Computed values

L12 scandium trialuminide
functional: r2SCAN meta-GGA
G: 80 GPa
tensile modulus: 188 GPa
experiment: shear modulus = 68 GPa, Young's modulus = 166 GPa (L1_2, 298 K)

Y₅ZnSe₄ [I4/m]
functional: r2SCAN meta-GGA
G: 45 GPa
tensile modulus: 112 GPa

SnGeS₂ [P2₁]
functional: r2SCAN+rVV10
G: 8 GPa
tensile modulus: 22 GPa

gallium orthovanadate [Cmcm]
functional: r2SCAN meta-GGA
G: 64 GPa
tensile modulus: 160 GPa

tricopper silicide [P6₃/mmc]
functional: r2SCAN meta-GGA
G: 64 GPa
tensile modulus: 169 GPa

CdPo [F-43m]
functional: r2SCAN+rVV10
G: 11 GPa
tensile modulus: 30 GPa

ReRuB4 [P-6m2]
functional: r2SCAN meta-GGA
G: 252 GPa
tensile modulus: 605 GPa

MgNiO₂ [R3̄m]
functional: r2SCAN+U
G: 121 GPa
tensile modulus: 300 GPa

Mg3NiO4 [R-3m]
functional: r2SCAN+U+rVV10
G: 131 GPa
tensile modulus: 316 GPa

orthorhombic CaTiO3 [Pnma]
functional: r2SCAN meta-GGA
G: 113 GPa
tensile modulus: 283 GPa
experiment: shear modulus = 104 GPa (perovskite, isotropic aggregate)

RbAsCl₆ [F4̄3m]
functional: r2SCAN+rVV10
G: 5 GPa
tensile modulus: 14 GPa

Ga₂GeB₂O₈ [P2₁/c]
functional: r2SCAN meta-GGA
G: 110 GPa
tensile modulus: 277 GPa

BaCd₂Zn₂Se₅ [P4̄m2]
functional: r2SCAN+rVV10
G: 22 GPa
tensile modulus: 58 GPa

NdZn₃Sn [I4mm]
functional: r2SCAN meta-GGA
G: 40.5 GPa
tensile modulus: 103 GPa

Li2CuBN2 [P42/mnm]
functional: r2SCAN+rVV10
G: 64 GPa
tensile modulus: 159 GPa

Se₉S [P3₁21]
functional: r2SCAN+rVV10
G: 11 GPa
tensile modulus: 28 GPa